Calculated properties

1. K2S (dipotassium sulfide) [Fm-3m, no. 225], pressure: 6 GPa: PET-OMat-S (machine-learned potential) atomic volume 28 Å³/atom [experiment: K2S (Fm-3m) at ambient pressure: volume 33.65 Å³/atom (diffraction)]